Computed values

When BaO₆SiTe [P6̄c2] is calculated with MACE-MPA-0 (machine-learned potential), the volume is 14.4 Å³/atom. We ran MACE-MPA-0 (machine-learned potential) on intermetallic HfTi₃Mo₂Pt₂ [I4mm] and found that its volume is 16.4 Å³/atom. When beryllium cadmium selenide (BeCd₃Se₄) [P4̄3m] is calculated with r²SCAN+D4, the volume is 25.2 Å³/atom. We ran r²SCAN+D3(BJ)-ATM on tin oxide (SnO₂) [Ibam] and found that its volume is 16.9 Å³/atom. In experiments on SnO2 (P42/mnm), the volume is 11.92 Å³/atom (diffraction).